DFT results

## ordered Hf₀.₅Ti₀.₅Si₀.₅Ge₀.₅Te₄, 2D slab
PBE results
length of lattice vector a: 3.957 Å
unit cell dimension b: 10.92 Å
average nearest-neighbour interatomic distance: 2.713 Å
z_max − z_min of the atomic positions: 7.268 Å

## ordered InTe₀.₅S₀.₅ (Fdd2)
PBE results
harmonic mean of the directional hole effective masses: 0.529 m₀
total energy with respect to the Pmn21-ordered phase: -10.76 meV/atom

## titanium germanide (TiGe) (P-3m1)
PBEsol results
mean atomic volume: 20 Å³ per atom

## ReMo₃S₄Se₄ (Pm)
revTPSS results
DOS within ~0.4 eV of EF: 0.270 states/eV per atom

## Ag-Cu-Pd-Bi compound AgCuPdBi (F-43m)
PET-MAD-S 1.6 (machine-learned potential) results
enthalpy of formation: 0.1 eV per atom

## bcc In
PBE results
calculated density: 6.876 g/cm3
average nearest-neighbour interatomic distance: 3.303 Å
length of lattice vector a: 3.814 Å
mean distance between the indium site and the 8 closest atoms: 3.303 Å
experiment: In (face-centred tetragonal, I4/mmm): density = 7.3 g/cm³ (293 K)

## orthorhombic tridymite (SiO₂) (C222₁), +4.5% [010] uniaxial strain
MACE-MPA-0 (machine-learned potential) results
elastic strain energy: 6.731 meV/atom
σ_uniaxial (tensile > 0): 3.331 GPa

## SrCaHfZrO6 (F-43m)
r²SCAN results
effective mass of electrons: 0.52 m₀

## ZrTiGe2 (R-3m), -0.8% uniaxial strain along [0001]
PBE results
⟨ε⊥⟩: 0.347 %

## titanium oxide (TiO₂) (Fd-3m)
PET-MAD-S 1.6+D3(BJ) (machine-learned potential) results
mean atomic volume: 24 Å³ per atom
experiment: TiO2 (P42/mnm): volume = 10.41 Å³/atom (diffraction)

## Ru-Ag compound RuAg (P-6m2)
SCAN results
DOS within ~0.2 eV of EF: 0.757 states/eV per atom
spin polarization P close to the Fermi level: -4.45 %
maximum local spin moment: 1.201 μB

## PbGeSeTe (P4/mmm)
r²SCAN results
enthalpy of formation: -0.2 eV per atom

## ordered Hf₀.₅Zr₀.₅MoC₂ (C2/m), ε_biax = -1.6% in the (001) plane
MACE-MPA-0 (machine-learned potential) results
elastic strain energy: 11.66 meV/atom
mean in-plane stress (negative in compression): -10.45 GPa

## Mg₂SeSO₈ (Amm2)
SevenNet-0 (machine-learned potential) results
Voigt–Reuss–Hill shear modulus: 38.54 GPa
Hill-averaged Young's modulus: 94.81 GPa

## ordered Hf₀.₅Zr₀.₅N (P4/mmm)
PET-OMat-S (machine-learned potential) results
compression modulus: 247 GPa

## scandium indium aluminum nitride (Sc₄InAlN₆) (C2/m)
r²SCAN results
remark: without LO-TO splitting
top zone-centre optical mode: 695 cm-1

## Pr2NiTiO6 (Fm-3m)
r²SCAN results
remark: doubtful: it includes the strain energy of another functional's geometry
enthalpy of formation: -3.0 eV per atom

## LiGeSi (R3m)
PBE+D3 results
DOS within ~0.2 eV of EF: 0.286 states/eV per atom
mean Fermi velocity ⟨vF⟩: 7.703 10⁵ m/s

## B1 MgS, ε_biax = +1% in the (001) plane
PBEsol results
calculated density: 2.655 g/cm3
average nearest-neighbour interatomic distance: 2.576 Å
shortest S nearest-neighbour distance: 2.576 Å
maximum distance from S to its first-shell neighbors: 2.616 Å
lattice strain Δd/d0 of the (001) planes: -0.530 %
experiment: unstrained MgS (Fm-3m): density = 2.7 g/cm³

## WSiC₂ (P3m1)
LAK results
remark: doubtful: it includes the strain energy of another functional's geometry
enthalpy of formation: 0.2 eV per atom

## defect chalcopyrite HgGa₂Se₄, ε_biax = -3% in the (110) plane
GLLB-SC results
effective mass of electrons: 0.14 m₀

## ordered In₀.₆₂₅Al₀.₃₇₅N (P3m1), ε_biax = -0.8% in the (0001) plane
PBE results
mean atomic volume: 14 Å³ per atom

## ordered PbS₀.₂₅Se₀.₂₅Te₀.₅ (C2/m)
GLLB-SC results
remark: doubtful
effective mass of electrons: 0.16 m₀

## lithium manganese tantalum oxide (Li₂MnTa₃O₈) (R3m)
PBEsol results
calculated density: 7.761 g/cm3
average nearest-neighbour interatomic distance: 1.996 Å
length of lattice vector a: 5.944 Å
lattice parameter c: 15.52 Å
mean distance between the tantalum site and the 6 closest atoms: 2.065 Å